crystal  symmetry  case  functional  calculated band gap [eV]  experimental value
Ge1 Mg1 O2  P4mm, no. 99  -  LDA  0.74  -
Br8 Cd3 Zn1  -  2D sheet, on the lattice of Cd3ZnCl8  LDA  3.27  -
O3 Si1 Zn1  C2/m, no. 12  -2.25% uniaxial strain along [010]  GW (G0W0@PBE)  5.08  -
wurtzite MgTe  -  -  HSE06  3.13  band gap = 3.49 eV (β, wurtzite, direct)
Zr4Nb2C3N3  P-3m1  P-3m1 order with 17% unlike pairs  TPSS  0.00  -
Al1 Ba1 Ga1 H2 O3  P-62c, no. 190  -  PBEsol  2.71  -
C2 Ge1 Sn3  P6_3mc, no. 186  -  PBEsol  0.00  -
rutile (TiO2)  -  +1% biaxial strain in the (001) plane  GW (G0W0@PBEsol)  3.39  unstrained TiO2 (rutile, P42/mnm): band gap = 3.0 eV (direct)
Al2 Pd2 Sm1  I4/mmm, no. 139  -  PBEsol  0.00  -
Al6P5N  P31m  -  HSE06@PBE  2.31  -
ScInAlN3  Imm2  -  HSE06  3.24  -
zinc-blende BP  F-43m, no. 216  -1.5% uniaxial strain along [111], other dimensions held  GW (G0W0@PBE)  1.78  unstrained BP (F-43m): band gap = 2.0 eV (300 K)